{"compound": "rhombohedral sodium tetrafluoroantimonate (NaSbF4)", "space_group": "R-3m", "method": "PBE", "Hill shear modulus [GPa]": 21.75, "VRH Young's modulus [GPa]": 56.82, "elastic stiffness constant C11 [GPa]": 99.21, "elastic stiffness constant C12 [GPa]": 49.93, "elastic stiffness constant C13 [GPa]": 27.06}
{"compound": "monoclinic GaAl2As2P", "space_group": "Cm", "method": "GFN1-xTB (tight binding)", "volume [Å3/atom]": 22.1}
{"compound": "tetragonal Na2PdH2", "space_group": "I4/mmm", "method": "PBEsol", "volume [Å3/atom]": 14.0}
{"compound": "gray arsenic", "space_group": "R-3m", "system": "+1.2% uniaxial strain along [1-100]", "method": "PBE+D3(BJ)", "strain energy per atom [meV per atom]": 1.082, "σ_uniaxial (tensile > 0) [GPa]": 1.384}
{"compound": "rhombohedral zinc metastannate (ZnSnO3)", "space_group": "R32", "system": "at 5 GPa", "method": "PBEsol", "static relative permittivity": 13.6}
{"compound": "MnZnPCl", "system": "atomically thin sheet", "method": "HSE03", "remark": "not the ground state; doubtful", "EA [eV]": 3.93}
{"compound": "cubic TlIn", "space_group": "Fd-3m", "method": "PET-MAD-S 1.6 (machine-learned potential)", "heat of formation [eV/atom]": 0.02}
{"compound": "rhombohedral BiScSe2Te", "space_group": "R3m", "method": "PBE+D3(BJ)", "volume [Å3/atom]": 27.2}
{"compound": "monoclinic Ni7AuIn4", "space_group": "P2/m", "system": "+1.5% shear strain between [100] and [010]", "method": "PBEsol", "density of states within about 0.4 eV of the Fermi energy [states/eV per atom]": 0.703, "strain energy per atom [meV per atom]": 0.379, "shear stress σ_s [GPa]": 0.558}
{"compound": "orthorhombic ordered Zr0.25Ti0.75Se2", "space_group": "C222", "method": "r²SCAN", "volume [Å3/atom]": 24.1}
{"compound": "hexagonal cadmium telluride", "system": "+2% biaxial strain in the (11-20) plane", "experimental value": "CdTe (P63mc): band gap = 1.47 eV (film, UV-Vis absorption)", "method": "PBE0", "theoretical smallest valence-to-conduction band gap at the same k-point [eV]": 1.922}
{"compound": "cubic ScGe2TaO6", "space_group": "Fm-3m", "system": "at 3 GPa", "method": "PBE", "electron effective mass [m₀]": 0.29}
{"compound": "NbMo2", "space_group": "P-3m1", "system": "+2.4% biaxial strain in the (0001) plane", "method": "PET-OMAD-S (machine-learned potential)", "remark": "without LO-TO splitting", "highest Γ-point phonon frequency [cm-1]": 215}
{"compound": "L12 Pd3Fe", "experimental value": "saturation moment per atom = 1.1 μB (Cu3Au type, polycrystal, atomically ordered, extrapolated to 0 K, magnetisation)", "method": "PBE", "total magnetic moment per atom [μB per atom]": 1.09}
{"compound": "tetragonal CSi5N8", "space_group": "I-4", "system": "-1% uniaxial strain along [001]", "method": "PBEsol", "strain energy per atom [meV per atom]": 0.815, "σ_uniaxial (tensile > 0) [GPa]": -2.855}
{"compound": "TaSi2", "space_group": "P6/mmm", "experimental value": "TaSi2 (P6422): bulk modulus = 192.5 GPa (295 K, resonant ultrasound spectroscopy)", "method": "PBEsol", "bulk elastic modulus [GPa]": 174}